Calculated properties

Mg2Pt (I4/mcm)
functional: rMS-RPBEl
remark: doubtful: it includes the strain energy of another functional's geometry
E_form: -0.7 eV/atom
experiment: formation enthalpy -195.6 kJ/mol (powder, 298 K, solution calorimetry in tin)

TaNbMo2P4 (P3m1), neutral Nb interstitial, 48-atom cell
functional: DFT-PBEsol
remark: doubtful: a label or description may not fit the structure that was computed
electronic density of states near the Fermi level (within about 0.4 eV): 0.447 states/eV per atom

TiCuSb (I4/mmm), (100) surface, 11.6 Å thick film
functional: SG4
electronic density of states near the Fermi level (within about 0.2 eV): 0.638 states/eV per atom

NaLuPo2 (R-3m)
functional: DFT-r2SCAN
CBM effective mass: 0.44 mₑ

Cd2Hg2ZnS5 (I-4m2), substitutional arsenic on the sulfur site (As_{S}) (next to 2 Hg and 2 Zn), doped with 20% arsenic
functional: DFT (LDA)
remark: doubtful
cell spin magnetic moment: 0.111 μB
max. atomic spin moment ms: 0.037 μB

cinnabar-type CdTe (P3121), Mo substituting for Cd, 1 in 12
functional: r²SCAN+rVV10
remark: doubtful: it includes the strain energy of another functional's geometry
substitutional energy: 2.6 eV

MoCo8 (I4/mmm)
functional: DFT-PBEsol
electronic density of states near the Fermi level (within about 0.4 eV): 1.286 states/eV per atom
spin polarisation of the electronic states near the Fermi level: -42.19 %
max. atomic spin moment ms: 1.304 μB

LaAg8Zn4 (I4/mmm)
functional: r²SCAN+rVV10+SOC
remark: doubtful: it includes the strain energy of another functional's geometry
E_form: -0.2 eV/atom

IrNi6Cu (P4/mmm), substitutional iron on the nickel site (Fe_{Ni}) (next to 4 Ir and 8 Ni), site fraction 1/24
functional: SevenNet-0 (machine-learned potential)
substitutional energy: 0.0 eV

La3W2N6 (I4/mmm)
functional: PET-OMAD-S (machine-learned potential)
lowest optical phonon frequency at Γ (imaginary shown as negative): 60.44 cm⁻¹

ordered LaAl0.75Ga0.25 (C2/m)
functional: DFT (LDA)
remark: doubtful: it includes the strain energy of another functional's geometry
E_form: -0.4 eV/atom

Ca2SnO4 (Pbam), substitutional carbon on the oxygen site (C_{O}) (5-fold site), site fraction 1/32
functional: DFT-r2SCAN
substitutional energy: 8.8 eV

Cr4GeSe8 (F-43m), neutral Se vacancy (3-fold site), 26-atom cell
functional: DFT-PBEsol
electronic density of states near the Fermi level (within about 0.4 eV): 0.306 states/eV per atom
spin polarisation of the electronic states near the Fermi level: 51.31 %
cell spin magnetic moment: 23.52 μB
max. atomic spin moment ms: 3.002 μB

Sc4RuAg3 (P4/mmm), neutral silver-site vacancy (V_{Ag}) (next to 5 Ag, 1 Ru and 8 Sc), 32 atoms per supercell
functional: DFT-HSE06
electronic density of states near the Fermi level (within about 0.4 eV): 0.570 states/eV per atom

Zr2PtGa2 (P4/mbm), substitutional niobium on the zirconium site (Nb_{Zr}), site fraction 1/12
functional: optB88-vdW
electronic density of states near the Fermi level (within about 0.4 eV): 0.452 states/eV per atom

monoclinic LaTaO4, substitutional lead on the tantalum site (Pb_{Ta}), doped with 25% lead
functional: DFT-HSE06
lattice parameter a: 7.748 angstrom
b: 5.640 angstrom
length of lattice vector c: 7.834 angstrom
mean dopant–neighbour distance over the 6 closest atoms: 2.153 angstrom
lattice volume change on a per-atom basis: 2.743 %

Cr2Pd6Ni (Fmmm), (010) surface, 11.1 Å thick film
functional: DFT-r2SCAN
remark: not the ground state
computed electronic band gap: 0.0 eV

ordered Hf0.5Zr0.5Au (P4mm), neutral oxygen at an interstitial site (O_{i}), 32 atoms per supercell
functional: WC
electronic density of states near the Fermi level (within about 0.4 eV): 0.490 states/eV per atom

In2Al2PSb3 (Cm), (010) surface, 10.9 Å thick film
functional: DFT-HSE06
computed Eg (direct): 1.552 eV

HfPd5Cu2 (I4/mmm), (100) surface, 6.0 Å film
functional: DFT-r2SCAN
computed electronic band gap: 0.0 eV

Li2CdSiTe2Se2 (C2)
functional: rMS-RPBEl
atomic volume: 28 Å³/atom

HgCN2 (P21/c), substitutional arsenic on the nitrogen site (As_{N}) (3-fold site), site fraction 1/16
functional: r²SCANh
computed width of the largest electronic gap close to EF: 2.619 eV
computed energy gap between occupied and unoccupied states: 2.619 eV

Sc6Zn5Sn, slab cut parallel to the (010) plane, around 7 Å thick, {110} surface in the parent cubic setting, substitutional Lu on the outermost Sc sites
functional: DFT-HSE06
computed electronic band gap: 0.0 eV

Nb3B4 (C2/m), substitutional carbon on the boron site (C_{B}) (3-fold site), site fraction 1/20
functional: DFT-r2SCAN
substitutional energy: 2.3 eV